PtAl4 [#139] by DFT (PBEsol) -> V/N 15.5 Å^3/atom
hexagonal La2O3 [#164], under uniaxial strain of -3.6% in the [0001] direction by PET-MAD-S 1.6 (machine-learned potential) -> V/N 16.0 Å^3/atom [lab value: unstrained La2O3 (Ia-3): volume = 18.62 Å³/atom (diffraction)]